{"compound": "magnesium manganese chloride (MgMnCl4)", "space_group": "R-3m, no. 166", "method": "r2SCAN+U+rVV10", "E_form [eV per atom]": -1.89}
{"compound": "Li2ZnGe2Si2", "space_group": "I-4", "method": "r²SCAN", "atomic volume [Å3/atom]": 17.1}
{"compound": "lutetium copper tungsten oxide (LuCuW2O8)", "space_group": "P-1, no. 2", "method": "a learned potential, at 300 K with vibrations, on a structure that the potential relaxed and DFT didn't", "vibrationally corrected equilibrium volume at 300 K (machine learning interatomic potential) [Å3/atom]": 12.50, "measured": "LuCuW2O8 (P2/c): volume 12.02 Å³/atom (diffraction)"}
{"compound": "rhombohedral NdAlO3", "method": "r²SCAN", "density ρ [g/cm³]": 6.87, "energy relative to the most stable decomposition products [meV atom⁻¹]": -74, "measured": "density 7030 kg/m³"}
{"compound": "strontium bismuth telluride (Sr2BiTe2)", "space_group": "Pmn21, no. 31", "method": "r2SCAN+rVV10", "E_form [eV per atom]": -1.59}
{"compound": "NaPd2InO6", "space_group": "Cmcm", "method": "r²SCAN", "E_form [eV per atom]": -1.03}
{"compound": "thallium silver indium telluride (Tl2Ag3InTe4)", "space_group": "Pmc21, no. 26", "method": "r2SCAN+rVV10", "magnetic moment [μB per atom]": 0.00}
{"compound": "ZrN2", "space_group": "I4/mcm", "method": "r²SCAN", "bulk modulus B0 [GPa]": 275}
{"compound": "rubidium nickel oxide (RbNiO2)", "space_group": "Pna21, no. 33", "method": "r2SCANh", "E_form [eV per atom]": -1.31}
{"compound": "CsTl3(CO3)Cl2", "space_group": "Pm, no. 6", "method": "r2SCAN+rVV10", "bulk modulus B0 [GPa]": 20}
{"compound": "sodium tungsten fluoride (Na2WF6)", "space_group": "I4/mmm, no. 139", "method": "r²SCAN", "remark": "the magnetic order is undecided", "maximum magnetic moment on an individual atom [Bohr magnetons]": 0.87, "magnetization [T]": 0.00, "E(lowest non-FM order) − E(FM) [meV per magnetic atom]": -0.6}
{"compound": "Na4LiB3O6", "space_group": "Im-3m, no. 229", "method": "PBE", "magnetic moment [μB per atom]": 0.00}
{"compound": "La3SbSe3", "space_group": "R3c", "method": "PBEsol", "magnetic moment [μB per atom]": 0.00}
{"compound": "SbF3", "space_group": "P42/mnm", "method": "r2SCAN+D4", "atomic volume [Å3/atom]": 16.5, "measured": "SbF3 (Ama2): volume 16.76 Å³/atom (diffraction)"}
{"compound": "manganese titanium bromide (MnTiBr5)", "space_group": "C2/m, no. 12", "system": "u: 5.8, double counting: following, kelvin: 600", "method": "PBEsol+DMFT at 600 K with U = 5.8 eV", "magnetic-ion character at the poorer band edge in DMFT, set to 0 if gapless or if a wide band determines the gap [%]": 86}
{"compound": "Ba12Mg3Ir2", "space_group": "Immm", "method": "r²SCAN", "E_form [eV per atom]": -0.09}